At the DFT (r2SCAN) level, rhombohedral Ca$_4$Pd$_2$Pt (#166) shows a mean Bader basin volume (Ca) of 15.1 Å³, a mean Bader basin volume (Pd) of 39.6 Å³ and a mean Bader basin volume (Pt) of 31.7 Å³.
At the r2SCAN+U level, monoclinic Ba$_4$Y$_2$Cu$_6$NiO$_{15}$ (#8) shows a mean Bader charge (Ba) of 1.56 e, a mean Bader charge (Y) of 2.25 e, a mean Bader charge (Cu) of 1.10 e, a mean Bader charge (Ni) of 1.30 e and a mean Bader charge (O) of -1.24 e.
At the DFT (r2SCAN) level, U (Cmcm) shows an interband ε2 (3 eV) of 29 and an interband ε2 (5 eV) of 14.
According to r2SCAN shifted to the HSE06 gap, hexagonal AgF (#194) has a computed onset above band gap of 0.46 eV, an onset of direct absorption at 10 per μm of 3.66 eV, a direct absorption at 589 nm of 0.00 per μm and an efficiency of an ideal solar cell 0.5 μm thick by direct absorption of 14.0 %.
According to r2SCAN+U, FeAl2TeO8 (Cmmm) has an elastic constant (C11) of 621 GPa, an elastic constant (C12) of 24.9 GPa, an elastic constant (C13) of 110 GPa, an elastic constant (C22) of 357 GPa, an elastic constant (C23) of 155 GPa and an elastic constant (C33) of 524 GPa.
At the DFT (r2SCAN) level, Sr2Rh4Bi3Sb (P-4m2) shows a mean Bader charge (Sr) of 1.43 e, a mean Bader charge (Rh) of -0.74 e, a mean Bader charge (Bi) of 0.03 e and a mean Bader charge (Sb) of -0.01 e.
At the DFT (r2SCAN) level, WCo3 (I4/mmm) shows a volume of 12 Å³/atom. Measurements on WCo3 (P63/mmc) find a volume of 11.69 Å³/atom (diffraction).
At the r2SCAN+rVV10 level, tetragonal Sr$_2$PdAu$_3$Sb$_4$ (#115) shows a states at the Fermi level of 0.31 per eV per atom.